First-principles data

We ran PBE+D2 on monoclinic GeSi<sub>5</sub> [P2/m, No. 10] and found that its calculated largest eigenvalue gap in the neighborhood of the Fermi level is 0.580 eV and its calculated occupied-unoccupied gap is 0.580 eV. When a Br-on-S substitution (next to 3 Mg and 3 Sn) in trigonal Mg<sub>2</sub>S<sub>3</sub>Sn [P-3m1, No. 164] (1/27 substitution) is calculated with DFT (PBEsol) (remark: doubtful: the moment doesn't fit the electron count, so bands are partly filled on this k-mesh), the calculated largest eigenvalue gap in the neighborhood of the Fermi level is 0.525 eV and the calculated occupied-unoccupied gap is 0.000 eV. As measured, Hf0.5Ti0.5O2 (orthorhombic, Pbcn) has an optical gap of 3.42 eV (film, as deposited, indirect allowed transition, XPS Hf:Ti 0.48:0.52, optical absorption). We ran DFT (LDA) on a neutral Ti monovacancy in monoclinic ordered Hf<sub>0.5</sub>Ti<sub>0.5</sub>O<sub>2</sub> [P2<sub>1</sub>/m, No. 11] (24 atoms/cell) and found that its calculated largest eigenvalue gap in the neighborhood of the Fermi level is 2.901 eV and its calculated occupied-unoccupied gap is 0.000 eV. We ran MS2 on monoclinic Ga<sub>5</sub>InN<sub>6</sub> [Cm, No. 8] and found that its calculated largest eigenvalue gap in the neighborhood of the Fermi level is 1.354 eV and its calculated occupied-unoccupied gap is 1.354 eV. We ran PBE0 on trigonal Hf<sub>2</sub>S<sub>5</sub>SeZr [P3m1, No. 156] and found that its calculated largest eigenvalue gap in the neighborhood of the Fermi level is 1.969 eV and its calculated occupied-unoccupied gap is 1.969 eV. When orthorhombic ordered Hf<sub>0.75</sub>Zr<sub>0.25</sub>O<sub>2</sub> [Pmm2, No. 25] is calculated with DFT (LDA), the calculated largest eigenvalue gap in the neighborhood of the Fermi level is 4.357 eV and the calculated occupied-unoccupied gap is 4.357 eV. In experiments on undoped BaZr0.5Sn0.5O3 (alloy, Pm-3m), the band gap is 4.2 eV (UV-vis diffuse reflectance at room temperature). When a N-on-O substitution in cubic Ba<sub>2</sub>O<sub>6</sub>SnZr [Fm-3m, No. 225] (1/24 substitution) is calculated with hybrid DFT (HSE06), the calculated largest eigenvalue gap in the neighborhood of the Fermi level is 3.768 eV, the calculated occupied-unoccupied gap is 0.000 eV, the net μ<sub>spin</sub> per cell is 1 Bohr magnetons and the highest spin moment of any atom is 0.680 Bohr magnetons. When InGaPAs [C222] (under -2.4% of biaxial strain in the (110) plane (on the ordered crystal's own axes)) is calculated with HSE06@PBE, the calculated largest eigenvalue gap in the neighborhood of the Fermi level is 0.942 eV and the calculated occupied-unoccupied gap is 0.942 eV. We ran DFT (PBE) on a neutral Mg monovacancy in orthorhombic F<sub>4</sub>FeMg [Cmmm, No. 65] (24 atoms/cell) and found that its calculated largest eigenvalue gap in the neighborhood of the Fermi level is 0.959 eV and its calculated occupied-unoccupied gap is 0.256 eV. We ran PBE0@PBE on a neutral native O interstitial in orthorhombic ordered Sn<sub>0.25</sub>Si<sub>0.75</sub>O<sub>2</sub> [Cmmm, No. 65] (24 atoms/cell) and found that its calculated largest eigenvalue gap in the neighborhood of the Fermi level is 6.398 eV and its calculated occupied-unoccupied gap is 6.398 eV. As measured, undoped BaZrO3 (cubic perovskite, Pm-3m) has a band gap of 5.3 eV. We ran hybrid DFT (HSE06) on a neutral Ba vacancy in BaZrO3 [I4/mcm] (30-atom cell) (remark: doubtful: the moment doesn't fit the electron count, so bands are partly filled on this k-mesh) and found that its calculated largest eigenvalue gap in the neighborhood of the Fermi level is 4.072 eV, its calculated occupied-unoccupied gap is 0.000 eV, its net μ<sub>spin</sub> per cell is 1.498 Bohr magnetons and its highest spin moment of any atom is 0.153 Bohr magnetons. When As substituting for C (next to 1 Si) in HfSiC2 [P3m1] (1 in 16) is calculated with LAK, the calculated largest eigenvalue gap in the neighborhood of the Fermi level is 0.500 eV and the calculated occupied-unoccupied gap is 0.270 eV. We ran hybrid DFT (HSE06) on As substituting for Se in Cd2SeTe [P-4m2] (1 in 8) and found that its calculated largest eigenvalue gap in the neighborhood of the Fermi level is 0.713 eV, its calculated occupied-unoccupied gap is 0.094 eV and its highest spin moment of any atom is 0.214 Bohr magnetons. We ran r2SCAN+rVV10 on trigonal ordered W<sub>0.5</sub>Mo<sub>0.5</sub>S<sub>1.75</sub>Se<sub>0.25</sub> [P3m1, No. 156] and found that its calculated largest eigenvalue gap in the neighborhood of the Fermi level is 0.756 eV and its calculated occupied-unoccupied gap is 0.756 eV. We ran HSE06@PBE on a neutral Cd monovacancy (next to 2 S and 2 Se) in orthorhombic Cd<sub>3</sub>S<sub>2</sub>Se [Imm2, No. 44] (30 atoms/cell) and found that its calculated largest eigenvalue gap in the neighborhood of the Fermi level is 1.893 eV and its calculated occupied-unoccupied gap is 1.893 eV. When a neutral Zn monovacancy in tetragonal BeO<sub>2</sub>Zn [I-42d, No. 122] (32 atoms/cell) is calculated with DFT (PBE), the calculated largest eigenvalue gap in the neighborhood of the Fermi level is 2.294 eV and the calculated occupied-unoccupied gap is 0.291 eV.